Calculated properties

Formula & Space group & Method & Remark & Magnetic moment per atom [μB per atom] & measured \\
\hline
CsBi & P4$_{1}$22, no. 91 & DFT-PBE & - & 0.0 & - \\
VBr$_{2}$Cl & C2/m, no. 12 & r²SCAN+U+rVV10 & - & 0.0 & - \\
GdSn$_{3}$ & Pm$\bar{3}$m, no. 221 & DFT (r2SCAN) & - & 0.0 & - \\
CaEuZr$_{2}$O$_{6}$ & Pmn2$_{1}$, no. 31 & DFT (r2SCAN) & the magnetic order is undecided & 0.7 & - \\
NaGdS$_{2}$ & R$\bar{3}$m, no. 166 & DFT (r2SCAN) & - & 0.0 & saturation moment per atom 1.8 μB (powder, 0.5 K, SQUID magnetometry) \\
CoZrF$_{6}$ & Amm2, no. 38 & r²SCAN+U & - & 0.0 & - \\
Hg3Te2Br2 & I213 & DFT-PBE & - & 0.0 & - \\
Ge3N4 & C2/m & DFT (r2SCAN) & - & 0.0 & - \\